Calculated properties

AM05 gives Pd3Co2 [Cmmm] a N(E) within ~0.2 eV of EF of 1.072 states/eV per atom, a spin polarization near EF of -74.77 % and a maximum local spin moment of 1.931 Bohr magnetons.
r2SCAN meta-GGA gives ZrPdSi [Pnma] (+1.5% isotropic strain within the (001) plane) a longest Zr–neighbour distance in the first coordination sphere of 3.520 Å and a (001) out-of-plane strain of -1.006 %.
HSE06+D3(BJ) predicts that C16H10O4S10 [P-1] (P = 2 GPa) (remark: without LO-TO splitting) has a highest Γ-point phonon frequency of 3227 cm-1.
r2SCAN meta-GGA gives Ag3Ni [P4/mmm] a ΔEf of 0.17 eV/atom.
Stillinger-Weber (force field) predicts that HgCd2S2Se [R3m] has a C44 of 29.06 GPa, a Poisson's ratio (Voigt–Reuss–Hill average) of 0.268, a longitudinal sound speed in the polycrystalline material of 4.086 km s⁻¹, a transverse sound velocity vt of the polycrystalline aggregate of 2.300 km s⁻¹ and a Debye characteristic temperature from elastic data of 257.5 K.
DFT-LDA predicts that HgBr2 [Cmc21] (P = 3 GPa) has a volume of 25.3 Å3/atom. In the lab, HgBr2 (Cmc21) at ambient pressure shows a volume of 32.73 Å³/atom (diffraction).
vdW-DF-C09 gives Sc4P3S [Cmmm] (+1.6% isotropic strain within the (100) plane) a calculated E_gap of 0.00 eV.
r2SCAN+rVV10 gives PtSnSe3 [C2/m] ([100], [010] shear strain component = +5.4%) a ⟨dNN⟩ of 2.486 Å, a d_min(Se–first shell) of 2.459 Å and a longest Se–neighbour distance in the first coordination sphere of 2.584 Å.
HISS predicts that C8H10N2 [P21/c] (P = 4 GPa) has a calculated direct band gap of 7.838 eV and an orientationally averaged effective hole mass (harmonic average) of 1.237 m₀.
r2SCAN meta-GGA gives La3Cu2Ge4 [C2/m] (uniaxially strained by +1.2% along [100]) a N(E) within ~0.2 eV of EF of 0.428 states/eV per atom, a strain-induced change in total energy of 1.068 meV/atom and a uniaxial normal stress (compression negative) of 1.444 GPa.
SCAN gives tetragonal CaTiO3 perovskite (remark: doubtful) an average electron effective mass of 0.87 m₀.
r2SCAN meta-GGA gives Ag3AsO4 [P-43n] (P = 8 GPa) a unit-cell parameter a of 5.993 Å, a crystal density of 7.136 g/cm³, a ⟨dNN⟩ of 1.925 Å, a d_min(O–first shell) of 1.700 Å, a longest O–neighbour distance in the first coordination sphere of 1.700 Å and a (V − V0)/V0 of -7.203 %. In experiments on Ag3AsO4 (H2_1, P-43n) at ambient pressure, a = 6.132 Å (90 K, diffraction). In experiments on Ag3AsO4 (P-43n) at ambient pressure, the density is 6.657 g/cm³ (298 K).
r2SCAN meta-GGA predicts that Ti4AuC2As [P-6m2] (uniaxially strained by +1.5% along [11-20]) has a N(E) within ~0.2 eV of EF of 0.676 states/eV per atom, a strain-induced change in total energy of 1.628 meV/atom and a uniaxial normal stress (compression negative) of 2.615 GPa.
r2SCAN meta-GGA predicts that YCo2As2 [I4/mmm] has a net magnetic moment μ of 0.35 Bohr magnetons per atom.
HISS gives VRh [P4/mmm] (+3.38% shear strain between [110] and [001]) a N(E) within ~0.2 eV of EF of 0.724 states/eV per atom, a mean magnitude of the group velocity on the Fermi surface of 6.369 10⁵ m/s, a strain-induced change in total energy of 4.103 meV/atom and a shear stress component of 3.279 GPa.
rev-vdW-DF2 gives InGa2S3 [C2/m] an orientationally averaged effective hole mass (harmonic average) of 1.252 m₀.
PET-OMat-S (machine-learned potential) predicts that Mn2SiGe [P21] has a volume of 12.6 Å3/atom.
r2SCAN meta-GGA gives Cu2HgGeSe2Te2 [Amm2] a volume of 25.9 Å3/atom.
SevenNet-l3i5 (machine-learned potential) gives TaTiPt10 [C2/m] a volume of 15.7 Å3/atom.
DFT-LDA predicts that MnFe2MgN [P4/mmm] (remark: doubtful) has a C44 of 114.6 GPa, a magnetocrystalline anisotropy energy (positive for an easy axis) of -0.070 meV/atom, an E_MCA/V (easy axis positive) of -1.106 MJ/m³, an atomic orbital magnetic moment (most magnetic element) of 0.038 Bohr magnetons, a Poisson's ratio (Voigt–Reuss–Hill average) of 0.252 and a longitudinal sound speed in the polycrystalline material of 7.806 km s⁻¹.
DFT (PBEsol) gives TaCoNi2 [Amm2] (+3% isotropic strain within the (001) plane) a reflectivity at 589 nm of 62.31 % and an index of refraction at 193 nm of 1.126.
DFT (PBEsol) gives ScCo2Ga4 [R-3m] a ΔEf of -0.42 eV/atom.
r2SCAN meta-GGA predicts that MgCd3SSe3 [P3m1] (-4.5% biaxial strain in the (0001) plane) has an average electron effective mass of 0.15 m₀.
DFT (PBEsol) gives ordered Ge1.25Si1.75C [Pm] (P = 10 GPa) a volume of 14.3 Å3/atom.